DFT results

Compound & Symmetry & Case & Theory & Remark & Result & experiment \\
\hline
high quartz (SiO2) & - & - & PBE & - & V/N 14 A^3/atom & volume = 13.23 Å³/atom (diffraction) \\
Hf2ZrTiO8 & Cm & -1% biaxial strain in the (010) plane & r2SCAN & - & theoretical Eg^dir 3.583 eV & - \\
PdNiSi2 & P4mm & - & LDA & without LO-TO splitting & top zone-centre optical mode 401 1/cm & - \\
GaAlN2 & P3m1 & -3% biaxial strain in the (0001) plane & PBE & - & V/N 11 A^3/atom & - \\
CoNiB2 & P21/m & -0.8% uniaxial strain along [001] & PET-OMAD-S (machine-learned potential) & - & strain energy 0.452 meV atom⁻¹; uniaxial stress (tension positive) -2.438 GPa & - \\
LaPd5 & P6/mmm & - & PBEsol & - & calculated density 10.36 g/cm3; mean nearest-neighbor separation 2.731 angstrom; cell parameter a 5.299 angstrom; c 4.425 angstrom; ⟨dNN⟩ (La site, 18-fold coordination) 3.321 angstrom & a = 5.3, c = 4.431 Å (diffraction) \\
PbSe & - & freestanding sheet & optB88-vdW & - & ionization energy 4.7 eV & - \\
K2SbNbO6 & Pmm2 & -3% biaxial strain in the (100) plane & r2SCAN & doubtful & hole effective mass (harmonic mean over directions) 1.222 m_e & - \\
AlBiFe2O6 & R3 & on the lattice of TiBiFe2O6 & PBEsol & - & magnetic moment per atom 1.0 μB per atom & - \\
MoSSe & - & sheet, +1% biaxial strain in its plane & PBE0@PBE & - & theoretical band gap 2.6 eV & - \\
V3Co & Pm-3n & +1.6% biaxial strain in the (001) plane & PBEsol & - & theoretical band gap 0.0 eV & - \\
HfV3O8 & P-4m2 & - & AM05 & - & V/N 10 A^3/atom & - \\
BaCoOSe & Cmcm & -1.2% biaxial strain in the (001) plane & PBEsol & - & cell parameter a 3.991 angstrom; lattice parameter b 12.65 angstrom; c 6.121 angstrom; calculated density 6.260 g/cm3; mean nearest-neighbor separation 2.255 angstrom; minimum distance from Se to its nearest neighbors 2.371 angstrom & - \\
Hf2GeSiO8 & I-4 & +1.6% biaxial strain in the (001) plane & HSE06@PBE & - & theoretical Eg^dir 6.430 eV & - \\
Ta3VO10 & Pm & - & r2SCAN & - & theoretical band gap 1.7 eV & - \\
Sn2S3Se & Pmc21 & - & SevenNet-0+D3(BJ) (machine-learned potential) & - & V/N 23 A^3/atom & - \\
orthorhombic NaOH & - & -0.5% uniaxial strain along [100] & revPBE+D3(BJ) & - & electron effective mass m* 0.52 m_e & - \\
L12 Pd3Fe & - & - & PBE & - & DOS near EF (about ±0.2 eV) 0.832 states/eV per atom; average Fermi velocity 2.884 10⁵ m/s; spin polarization around the Fermi energy -49.55 %; largest atomic spin magnetic moment 3.264 μ_B & ordered moment = 2.86 μB (for Fe, ordered alloy, neutron diffraction) \\
scheelite-type BaMoO4 & - & - & HSE06@PBE & - & theoretical Eg^dir 5.866 eV & band gap = 4.43 eV (Urbach fit of absorption edge) \\
Na2TaBiO6 & P4/mmm & -2% uniaxial strain along [100] & PBE & - & c 8.184 angstrom; calculated density 6.600 g/cm3; mean nearest-neighbor separation 2.154 angstrom; minimum distance from Bi to its nearest neighbors 2.000 angstrom; maximum first-shell bond length around bismuth 2.129 angstrom; average lateral strain 0.166 % & - \\
1T-TiSe2 & - & at 2 GPa & LDA & - & V/N 19 A^3/atom & TiSe2 (P-3m1) at ambient pressure: volume = 21.80 Å³/atom (diffraction) \\
Cd2SSe & P3m1 & -2.4% biaxial strain in the (0001) plane & PBE+D3(BJ) & - & strain energy 9.593 meV atom⁻¹; average in-plane stress (σxx + σyy)/2 (tensile > 0) -2.057 GPa & - \\
NbWS4 & P-6m2 & - & r2SCAN & - & DOS near EF (about ±0.2 eV) 0.408 states/eV per atom & - \\
InScN2 & P3m1 & at 6 GPa & revTPSS & - & theoretical Eg^dir 1.407 eV & - \\